Calculated properties

As measured, undoped MgO (Fm-3m) has a band gap of 7.8 eV. With DFT-LDA, we obtain for a neutral Mg vacancy in MgO (Fm-3m) (32-atom cell) (remark: doubtful: the moment doesn't fit the electron count, so bands are partly filled on this k-mesh) a calculated widest gap near the Fermi level of 4.735 eV and a calculated gap between filled and empty levels of 0.000 eV. Calculations on magnesium zinc oxide (MgZn3O4) (No. 38) with PW91 yield a volume of 12.9 Å³ per atom. Calculations on a gold substitutional on nickel (AuNi) in perovskite KNiF3 (on 1 of 6 sublattice sites) with DFT (PBEsol) yield a net spin moment of the cell of 1.001 μB and a largest spin moment on one atom of 1.520 μB. As measured, Ga2Te5 (I4/m) has a smallest direct gap of 1.36 eV (film, optical absorption corrected for scattering). Calculations on gallium telluride (Ga2Te5) (No. 87) with HSE06@PBE yield a calculated band gap of 1.56 eV. Calculations on SiC3 (No. 8) with DFT (PBEsol) yield a volume of 8.4 Å³ per atom. With DFT (PBEsol), we obtain for the (11-20) surface of Sn3Ge2Si (P3m1) (6.4 Å film, hydrogen-capped) a surface energy relative to the bulk and H2 molecules of 0.252 J/m². With DFT (PBEsol), we obtain for a gallium substitutional on zinc (GaZn) (site 3 of 4) in magnesium zinc oxide (MgZn2O3) (No. 8) (25% Ga doping) a lattice constant a of 11.86 Å, a lattice constant b of 3.285 Å, a lattice constant c of 7.716 Å, a mean distance from the doped site to its 4 nearest neighbours of 1.941 Å and a change in volume per atom of 2.248 %. With PBE+D3(BJ), we obtain for vanadium niobium sulfide (VNbS4) (No. 187) a density of states within about 0.4 eV of the Fermi level of 0.562 states/eV per atom, a spin polarisation near the Fermi level of -13.31 % and a largest spin moment on one atom of 0.819 μB.